First-principles data

r2SCAN+D3(BJ) gives 2H-SnS2 (space group P-3m1) a Tr(κL)/3 at room temperature of 11.66 W m-1 K-1, a lattice thermal conductivity perpendicular to the c axis at room temperature of 16.35 W m-1 K-1 and a Tr(κL)/3 at room temperature with zero isotopic mass variance of 11.92 W m-1 K-1. When SnS2 (P-3m1) is measured, the thermal conductivity is 3.45 W/(m K) (nanostructure, 16 nm, in the basal plane, 295 K, microfabricated thermoelectric measurement platform).
DFT (r2SCAN) gives RuCuZn2 (space group Fm-3m) a lattice parameter a of 5.904 Å, a mass per unit volume of 9.531 g cm⁻³ and an average distance from each atom to its closest neighbor of 2.557 Å.